Simulation summary

* Sr2BiTaO6 (P21/c): MACE-MPA-0+D3(BJ) (machine-learned potential) formation energy -2.69 eV per atom
* Tl2SeBr6 (Fm-3m): SevenNet-0 (machine-learned potential) formation energy -0.62 eV per atom
* GeIn2O7Si (Cm, No. 8): DFT-PBE (remark: doubtful: it includes the strain energy of another functional's geometry) formation energy -1.87 eV per atom
* C3Si5 (R3m, No. 160): WC (remark: doubtful: it includes the strain energy of another functional's geometry) formation energy 0.20 eV per atom
* Sn2GeSiO8 (Cmmm): DFT-PBE formation energy -1.72 eV per atom
* AlAs3Sc2 (P-6m2, No. 187): DFT-r2SCAN (remark: doubtful: it includes the strain energy of another functional's geometry) formation energy -1.02 eV per atom
* B1-MoN (Fm-3m): PET-OMat-S (machine-learned potential) formation energy -0.12 eV per atom [expt.: MoN (phase not stated): formation enthalpy -70 kJ/mol]
* NTa (P63/mmc, No. 194): DFT (LDA) formation energy -1.33 eV per atom [expt.: NTa (phase not stated): formation enthalpy -252.3 kJ/mol, or -1.307 eV/atom (298 K)]
* Ga2InP2Sb (P3m1, No. 156): PBE+D3 formation energy -0.20 eV per atom
* Ta2WN3 (R32): revPBE formation energy -0.85 eV per atom
* CdGeIn2O6 (P-6m2, No. 187): DFT-PBE formation energy -1.29 eV per atom
* S5Se3Sn4 (Cm, No. 8), Cm order with 54% unlike pairs: PBE+D3(BJ) formation energy -0.46 eV per atom
* Ba3HfZr2O9 (P4/mmm): SCAN (remark: doubtful: it includes the strain energy of another functional's geometry) formation energy -3.72 eV per atom
* FeO6Pb2Ta (Pmm2, No. 25): DFT-PBEsol (remark: not the ground state; doubtful: it includes the strain energy of another functional's geometry) formation energy -1.78 eV per atom
* Ti4In2CN (P-3m1): PET-OMat-S (machine-learned potential) formation energy -0.91 eV per atom
* AsGa5Sb4 (I-4, No. 82): r2SCAN+D3(BJ) (remark: doubtful: it includes the strain energy of another functional's geometry) formation energy -0.26 eV per atom
* O3PbSn (R32, No. 155): PBE+D3(BJ) (remark: doubtful: it includes the strain energy of another functional's geometry) formation energy -1.38 eV per atom
* Al8FeLa2 (P4/mmm, No. 123): MACE-MPA-0 (machine-learned potential) formation energy -0.30 eV per atom
* GaGe2SbSe5 (P3m1, No. 156): DFT-PBEsol (remark: doubtful: it includes the strain energy of another functional's geometry) formation energy -0.34 eV per atom
* Li2NbO6Sb (R3, No. 146): DFT-r2SCAN (remark: doubtful: it includes the strain energy of another functional's geometry) formation energy -2.24 eV per atom
* Ta2CN (Pmmm), Pmmm order: DFT-PBEsol (remark: doubtful: it includes the strain energy of another functional's geometry) formation energy -0.87 eV per atom
* BrINi (R3m, No. 160): MACE-MPA-0+D3(BJ) (machine-learned potential) formation energy -0.51 eV per atom
* KO3Ta (Cmcm, No. 63): DFT (LDA) formation energy -2.81 eV per atom [expt.: KO3Ta (perovskite, Pm-3m): formation enthalpy -1408 kJ/mol (powder, calorimetry)]
* pirquitasite (Ag2S4SnZn) (I-4, No. 82): DFT-PBEsol formation energy -0.41 eV per atom
* Sr2HfSnO6 (P4/mmm), started as P4/mmm: RPBE (remark: doubtful: it includes the strain energy of another functional's geometry) formation energy -2.53 eV per atom
* CdMg2O4Zn (P4/mmm, No. 123): DFT-PBE formation energy -1.83 eV per atom
* FeCo2Nb2O8 (C2/c): PBE+U formation energy -2.29 eV per atom
* Hg4STe3 (P-4m2, No. 115): PET-MAD-S 1.6 (machine-learned potential) formation energy -0.20 eV per atom
* C3Nb2Zr (P-3m1, No. 164): PET-MAD-S 1.6 (machine-learned potential) formation energy -0.83 eV per atom
* HfMgO6SrTi (Pmmm, No. 47): MACE-MPA-0 (machine-learned potential) formation energy -3.04 eV per atom
* Mo4S3Se4Te (Cm, No. 8): PBE+D3(BJ) formation energy -0.74 eV per atom
* Ba2CrO6Ru (I4/mmm, No. 139): PBE+U formation energy -2.46 eV per atom